{"compound": "fluorite-type germanium(IV) oxide", "method": "DFT (LDA)", "energy of formation [eV/atom]": -1.38, "experiment": "GeO2 (phase not stated): formation enthalpy -535 kJ/mol"}
{"compound": "rhombohedral GdCuF6 (gadolinium copper fluoride)", "space_group": "No. 166", "method": "MS-PBEl", "remark": "doubtful", "hole mass (harmonic mean over directions) [m_e]": 1.397}
{"compound": "half-Heusler YNiBi", "space_group": "F-43m", "system": "-1% biaxial strain in the (001) plane", "method": "PET-OMat-S+D3(BJ) (machine-learned potential)", "lowest optical phonon at the zone centre (negative if imaginary) [cm⁻¹]": 152.6}
{"compound": "C10H6Ga2F4N4", "space_group": "C2/m", "system": "+3% uniaxial strain along [001], other dimensions held", "method": "HISS", "remark": "doubtful", "hole mass (harmonic mean over directions) [m_e]": 2.937}
{"compound": "ReMoS4", "system": "sheet", "method": "DFT-PBEsol", "work function [eV]": 4.44}
{"compound": "orthorhombic MnFePtNi intermetallic", "space_group": "No. 47", "system": "+1.5% (001) biaxial strain", "method": "DFT-PBEsol", "density of states within about 0.4 eV of the Fermi level [states/eV per atom]": 0.920, "largest spin moment on one atom [μB]": 3.155, "energy relative to the unstrained cell [meV/atom]": 4.238, "mean in-plane stress, positive in tension [GPa]": 3.567}
{"compound": "orthorhombic In3S4 (indium sulfide)", "space_group": "No. 65", "system": "-3% [010] uniaxial strain", "method": "DFT-r2SCAN", "density of states within about 0.2 eV of the Fermi level [states/eV per atom]": 0.135, "uniaxial stress, positive in tension [GPa]": -3.591}
{"compound": "monoclinic SnPb7Se4Te4", "space_group": "No. 6", "system": "-1.6% (010) biaxial strain", "method": "r²SCAN+rVV10", "longest distance from Sn to its first shell of neighbours [Å]": 3.223, "strain normal to the (010) plane [%]": 1.131}
{"compound": "Np", "space_group": "Pnma", "method": "DFT-HSE06", "density of states within about 0.2 eV of the Fermi level [states/eV per atom]": 1.084}
{"compound": "NiAs-type scandium monotelluride", "method": "DFT-PBEsol", "remark": "doubtful", "mean Fermi velocity [10⁵ m/s]": 3.114}
{"compound": "Nb3Mo5", "space_group": "P4/mmm", "method": "SG4", "energy of formation [eV/atom]": -0.12}
{"compound": "cubic Mn2CoMg intermetallic", "space_group": "No. 216", "method": "SevenNet-0 (machine-learned potential)", "remark": "not the ground state", "energy of formation [eV/atom]": 0.23}
{"compound": "trigonal Ca2MgS3 (calcium magnesium sulfide)", "space_group": "No. 164", "method": "MACE-MPA-0 (machine-learned potential)", "energy of formation [eV/atom]": -1.90}
{"compound": "trigonal Pt2Pd3Si4 (platinum palladium silicide)", "space_group": "No. 156", "method": "HISS", "theoretical band gap [eV]": 0.00}
{"compound": "rhombohedral HfTa3C3Si", "space_group": "No. 160", "method": "DFT-r2SCAN", "energy of formation [eV/atom]": -0.69}
{"compound": "monoclinic Rh7Sn3 intermetallic", "space_group": "No. 12", "system": "at a pressure of 9 GPa", "method": "TASK", "density of states within about 0.2 eV of the Fermi level [states/eV per atom]": 0.544}
{"compound": "orthorhombic CoIn2 intermetallic", "space_group": "No. 70", "system": "+1.5% [001] uniaxial strain", "method": "HISS", "volume [Å³/atom]": 17.7, "experiment": "unstrained CoIn2 (Fddd): volume 18.46 Å³/atom (diffraction)"}
{"compound": "triclinic C42H24N16O2", "space_group": "No. 2", "method": "r²SCAN+D3(BJ)", "volume [Å³/atom]": 10.5, "experiment": "volume 10.69 Å³/atom (200 K, diffraction)"}
{"compound": "tetragonal Sr2CuPd3P4 (strontium copper palladium phosphide)", "space_group": "No. 115", "method": "DFT-HSE06", "theoretical band gap [eV]": 0.00}
{"compound": "MgCo2F6", "space_group": "P-31m", "method": "DFT (LDA)", "largest spin moment on one atom [μB]": 2.617}
{"compound": "orthorhombic AuPd3 intermetallic", "space_group": "No. 65", "method": "DFT-r2SCAN", "volume [Å³/atom]": 15.6}
{"compound": "tetragonal La2Ni3MnSi4 (lanthanum nickel manganese silicide)", "space_group": "No. 115", "method": "DFT-HSE06", "energy of formation [eV/atom]": -0.74}
{"compound": "PtCuGaAl", "space_group": "F-43m", "method": "DFT-r2SCAN", "density [g/cm³]": 10.66, "mean distance to the nearest neighbour [Å]": 2.620, "lattice constant a [Å]": 6.050, "mean distance from the Pt site to its 8 nearest neighbours [Å]": 2.620}
{"compound": "tetragonal CsNaVF2Br4", "space_group": "No. 119", "method": "MS2", "largest spin moment on one atom [μB]": 0.949}